Computed values

| formula | space group | system | lab value | theory | remark | result |
|---|---|---|---|---|---|---|
| ordered Zn0.5Cd0.5In2O4 | F-43m | - | - | PBEsol | - | GH 47.92 GPa; Young's modulus (Voigt–Reuss–Hill average) 129.2 GPa; maximum zone-centre phonon frequency ω_max of the modelled cell 616.4 cm^-1; enthalpy of mixing ΔH_mix from the Fd-3m end members ZnIn2O4 and CdIn2O4 10.82 meV atom⁻¹; polycrystalline Poisson's ratio ν (Hill average) 0.348; polycrystalline longitudinal elastic wave velocity vl 5.534 km s⁻¹ |
| ScTaGa2As2(110) surface | F222 | 8.8 Å thick film | - | PBEsol | - | mean distance to the closest neighbouring atom 2.583 Å; film thickness (nucleus to nucleus) 9.784 Å; minimum atomic pair distance r_min 2.443 Å |
| ordered AlP0.5As0.5 | P3m1 | - | - | PBEsol | - | cell length a 3.945 Å; cell parameter along the c axis 19.33 Å |
| LiSi2N3 | Cmc21 | - | - | PET-OMAD-S (machine-learned potential) | - | atomic volume 9.7 Å^3/atom |
| NaLiTa2O6 | R3 | - | - | SevenNet-l3i5 (machine-learned potential) | - | GH 65.18 GPa; Young's modulus (Voigt–Reuss–Hill average) 161.7 GPa; elastic stiffness constant C11 194.2 GPa; elastic stiffness constant C12 45.56 GPa; elastic stiffness constant C13 63.46 GPa; elastic stiffness constant C33 204.2 GPa |
| ordered Cd0.5Zn0.5Te0.25Se0.75 | Fmm2 | - | - | PBE+D3 | doubtful: it includes the strain energy of another functional's geometry | enthalpy of mixing ΔH_mix from the P-4m2 end members CdZnTe2 and CdZnSe2 9.093 meV atom⁻¹ |
| EuO | Fm-3m | (110) surface, 3.5 Å film | - | PBEsol | - | maximum spin magnetic moment on a single atom 6.379 Bohr magnetons |
| Cd (cadmium) | I4/mmm | (101) slab, 13.9 Å thick film | Cd (phase not stated): mean surface energy 0.67 J/m² (573 K) | PET-OMat-S (machine-learned potential) | - | surface energy γ 0.47 J/m^2 |
| AuCuAl2(100) surface | P21/m | 12.4 Å thick film | - | RPBE | - | electron work function 4.11 eV |
| InGaNAs | P3m1 | - | - | PBE | - | cell length a 3.714 Å; cell parameter along the c axis 6.613 Å; volumetric mass density 5.750 g/cm^3; mean distance to the closest neighbouring atom 2.277 Å; minimum atomic pair distance r_min 2.187 Å |
| θ-tantalum nitride(11-20) surface | P-6m2 | 5.9 Å thick film | - | PBE | - | surface energy γ 3.01 J/m^2 |
| MoWS4 | P-6m2 | neutral W-on-Mo antisite, 24-atom cell, from the pure elements | - | PBE+D3(BJ) | - | E_f 0.16 eV |
| BiSb3STe5 | Cm | - | - | PBE+D3(BJ) | - | mean interlayer d-spacing 6.198 Å |
| AgZr2 | I4/mmm | - | volume 21.08 Å³/atom (diffraction) | PBE | - | atomic volume 21.5 Å^3/atom |
| AuBi2(111) surface | Fm-3m | 4.1 Å thick film | - | PBEsol | - | density of states N(E) averaged over approximately EF ± 0.2 eV 0.632 states/eV per atom |
| Hf3S4Se2 | - | V_Se⁰ center (site 2 of 2) in a sheet, supercell size: 27 atoms | - | BLYP | - | theoretical largest Eg near the Fermi energy 1.294 eV; theoretical energy separation between the highest filled and lowest empty states 0.000 eV |
| InSe (indium monoselenide) | R3m | 2D slab, 3-layer-thick film | InSe (layered, R3m): electron affinity 4.45 eV (few layers) | PBE+D3(BJ) | - | electron affinity (EA) 4.65 eV |
| GeSiN2O | P21 | - | - | revPBE | - | theoretical band-gap energy 3.91 eV |
| AlIr | R-3m | V_Al⁰ center, supercell size: 32 atoms | - | LDA | - | density of states N(E) averaged over approximately EF ± 0.4 eV 0.521 states/eV per atom |
| ordered In0.5Al1.5O3 | R3 | Zn_Al center (site 1 of 3), 1-in-12 replacement | - | PBEsol | - | theoretical largest Eg near the Fermi energy 2.967 eV; theoretical energy separation between the highest filled and lowest empty states 0.000 eV |
| LaYTe6 | Amm2 | sheet, 2 layers | - | LDA | - | density of states N(E) averaged over approximately EF ± 0.2 eV 0.266 states/eV per atom |
| Sn2ZrPtS4Se4 | - | 2D slab | - | LDA | - | effective mass of electrons 0.39 m0 |
| GaBNAs | Pmn21 | - | - | LDA | - | theoretical band-gap energy 0.33 eV |
| MgTa2O6 | P42/mnm | Ir substituting for Ta, 1 in 8 | undoped MgTa2O6 (P42/mnm): band gap 4.28 eV (absorption edge in optical transmission) | PBEsol | - | theoretical largest Eg near the Fermi energy 1.554 eV; theoretical energy separation between the highest filled and lowest empty states 0.000 eV |
| ordered InP0.6As0.4(11-20) surface | R3m | 6.4 Å thick film | - | r2SCAN | - | electron affinity (EA) 4.43 eV |
| ordered W0.5Mo0.5 | - | (001)-oriented film, ~9 Å slab cut parallel to the {110} planes of the cubic parent structure | - | PBE | - | density of states N(E) averaged over approximately EF ± 0.2 eV 0.831 states/eV per atom |
| Fe2CoNi3O8 | R-3m | - | - | PET-OMat-S (machine-learned potential) | - | atomic volume 10.3 Å^3/atom |
| ScVGe2(100) surface | Pmn21 | 3.7 Å thick film | - | LDA | - | theoretical band-gap energy 0.00 eV |
| TaNb2AsP2 | Cm | - | - | WC | - | density of states N(E) averaged over approximately EF ± 0.4 eV 0.239 states/eV per atom |
| ordered BaSi0.5Ge1.5 | Imm2 | - | - | optB88-vdW | - | density of states N(E) averaged over approximately EF ± 0.4 eV 0.362 states/eV per atom |
| MoAlB | C2/c | Zn_Al center, 1-in-10 replacement | - | PET-MAD-S 1.6 (machine-learned potential) | - | ΔE_sub 0.41 eV |
| CoNiCu | C2/m | - | - | EAM (force field) | - | atomic volume 11.3 Å^3/atom |